Computed values

Rb2SbClF6 [C2/m]
functional: r2SCAN meta-GGA
m_e*[010]: 1.0 mₑ
effective mass m_n* for electrons 18° away from the a axis: 1.1 mₑ
m_e* at 18° from the ab-plane normal: 1.2 mₑ

Na6NpO6 [R-3]
functional: r2SCAN meta-GGA
minimum Np–O interatomic distance: 2.09 Å
minimum Na–O interatomic distance: 2.29 Å

La2YSb3 [P-3m1]
functional: r2SCAN+rVV10
ε′(633 nm): 9.0
imaginary relative permittivity (2nk) at 633 nm: 10

HfNbGe [I4/mmm]
functional: r2SCAN meta-GGA
size of the Nb NMR quadrupolar coupling C_Q: 22.4 MHz
position of the highest-frequency peak in the niobium NQR spectrum: 3.57 MHz
main component V_zz of the EFG tensor at Ge: -1.63 ×10²¹ V/m²
Ge quadrupolar asymmetry parameter η_Q: 0.00
size of the Ge NMR quadrupolar coupling C_Q: 7.75 MHz
position of the highest-frequency peak in the germanium NQR spectrum: 1.29 MHz

ordered Ta0.8125Nb0.1875 [Amm2]
functional: r2SCAN meta-GGA
reflectance at 450 nm: 44 %
reflectance at 550 nm: 38 %
reflectance at 633 nm: 52 %
reflectance at 650 nm: 58 %

Tl2PaCl6 [P21/c]
functional: r2SCAN+rVV10
theoretical minimum direct energy gap: 1.37 eV
theoretical band gap including spin-orbit coupling: 1.08 eV

Na2TlNp3Se6 [C2/m]
functional: r2SCAN+rVV10
enthalpy of formation: -1.6 eV per atom

SrLaPS [R3m]
functional: r2SCAN+rVV10
minimum La–P interatomic distance: 2.92 Å
minimum La–S interatomic distance: 3.04 Å
minimum Sr–S interatomic distance: 3.07 Å

V12PdGe3 [Pmmm]
functional: r2SCAN meta-GGA
average QTAIM charge of V: 0.50 e
average QTAIM charge of Pd: -1.82 e
average QTAIM charge of Ge: -1.40 e

Mn3N2 [R-3c]
functional: r2SCAN meta-GGA
enthalpy of formation: -0.5 eV per atom
measured: Mn3N2 (I4/mmm): formation enthalpy -194 kJ/mol, or -0.403 eV per atom (give or take 0.016, for the composition Mn₃N₁.₉₅, by oxide melt solution calorimetry)

delta-AuSn
functional: r2SCAN meta-GGA
Au 5d projected DOS at the Fermi level (states/eV per Au atom): 0.084
Sn 5s projected DOS at the Fermi level (states/eV per Sn atom): 0.088
Sn 5p projected DOS at the Fermi level (states/eV per Sn atom): 0.40

V2Mn [I4/mmm]
functional: r2SCAN meta-GGA
size of the Mn NMR quadrupolar coupling C_Q: 8.89 MHz
position of the highest-frequency peak in the manganese NQR spectrum: 2.67 MHz

Ni3PtTe8 [C2/m]
functional: r2SCAN+rVV10
DOS at E_F with SOC: 0.53 per eV per atom

AgIn6Sn3 [P21/m]
functional: r2SCAN meta-GGA
DOS at E_F with SOC: 0.40 per eV per atom

Mn2SnO4 [Pbam]
functional: r2SCAN+U
m_e* (DOS): 0.29 mₑ
N_C (300 K): 3.9e+18 per cm³
separation between the lowest conduction band and the next one of the same spin: 1.97 eV
hole mass: 1.9 mₑ
effective hole mass for density of states calculations: 4.6 mₑ
N_V (300 K): 2.5e+20 per cm³

Cs2SeBr2Cl4 [I4/mmm]
functional: r2SCAN + SOC
magnitude of the valence-band spin splitting: 0.00 meV
coefficient α of the SOC-induced valence-band spin splitting: 0.00 eV Å
conduction-electron spin splitting: 0.00 meV
SOC-induced spin-splitting parameter α (conduction band): 0.00 eV Å

MgCoFe4O8 [R3m]
functional: HSE06 hybrid DFT
theoretical bandgap energy: 2.1 eV

Ba2UO5 [C2/c]
functional: r2SCAN + SOC
magnitude of the valence-band spin splitting: 0.00 meV
coefficient α of the SOC-induced valence-band spin splitting: 0.00 eV Å
conduction-electron spin splitting: 0.00 meV
SOC-induced spin-splitting parameter α (conduction band): 0.00 eV Å

Ca3Zn2 [Immm]
functional: r2SCAN meta-GGA
interband part of Im ε(ω) at a photon energy of 3 eV: 3.3
interband part of Im ε(ω) at a photon energy of 5 eV: 2.8

CaP7 [P21/c]
functional: r2SCAN meta-GGA
effective mass of electrons: 0.72 mₑ

Ba4ScRe2O12 [R-3m]
functional: HSE06 hybrid DFT
theoretical minimum direct energy gap: 0.21 eV

MgCo2Al9 [P6/mmm]
functional: r2SCAN meta-GGA
ρλ product along the least favorable axis: 24.8 ×10⁻¹⁶ Ω m²

WFe4Al3 [P4/mmm]
functional: r2SCAN meta-GGA
magnetic moment per atom: 0.0 μB/atom

Ni2Pt9In [P4/mmm]
functional: r2SCAN meta-GGA
main component V_zz of the EFG tensor at Ni: 1.75 ×10²¹ V/m²
Ni quadrupolar asymmetry parameter η_Q: 0.00
size of the Ni NMR quadrupolar coupling C_Q: 6.87 MHz
position of the highest-frequency peak in the nickel NQR spectrum: 3.44 MHz
main component V_zz of the EFG tensor at In: 1.33 ×10²¹ V/m²
In quadrupolar asymmetry parameter η_Q: 0.00

HgTiI3 [P-6c2]
functional: r2SCAN+U+rVV10 shifted to the HSE06 gap
n(0): 2.41
optical dielectric constant: 5.82
index of refraction at 589 nm: 2.60
birefringence Δn at long wavelengths: 0.201
birefringence at 589 nm: 0.161
lowest photon energy with direct absorption coefficient α_dir ≥ 1 μm⁻¹: 1.21 eV

Ca8Pd2Al [C2/m]
functional: r2SCAN meta-GGA
average Bader volume per Ca atom: 19.4 Å3
average Bader volume per Pd atom: 59.0 Å3
average Bader volume per Al atom: 69.2 Å3

C8H16HgN6S2 [C2/c]
functional: r2SCAN+rVV10
m_e*[010]: 1.2 mₑ
effective mass of conduction electrons along a direction inclined 4° to the reciprocal lattice vector a*: 1.6 mₑ
conduction-band effective mass at 4° from the c axis: 8.0 mₑ

K2CdSn [Cmcm]
functional: r2SCAN meta-GGA
per-atom electron population of the occupied K(3p) states: 6.0
occupied K 3p band center relative to the valence band maximum: -15.34 eV
per-atom electron population of the occupied Cd(4d) states: 10
occupied Cd 4d band center relative to the valence band maximum: -9.03 eV
per-atom electron population of the occupied Sn(5s) states: 1.7
occupied Sn 5s band center relative to the valence band maximum: -6.46 eV

La2CuGe3 [P-6m2]
functional: r2SCAN meta-GGA
average Bader volume per La atom: 23.1 Å3
average Bader volume per Cu atom: 18.5 Å3
average Bader volume per Ge atom: 24.3 Å3

Ba3Al2As4 [Pnma]
functional: r2SCAN+rVV10
minimum Al–As interatomic distance: 2.46 Å
minimum Ba–As interatomic distance: 3.21 Å

C4H6MnO6 [P212121]
functional: r2SCAN+U+rVV10
m*_h,b: 8.0 mₑ
hole effective mass along the a axis: 46 mₑ

Nb2CSe [P63/mmc]
functional: r2SCAN meta-GGA
reflectance at 450 nm: 37 %
reflectance at 550 nm: 53 %
reflectance at 633 nm: 59 %
reflectance at 650 nm: 60 %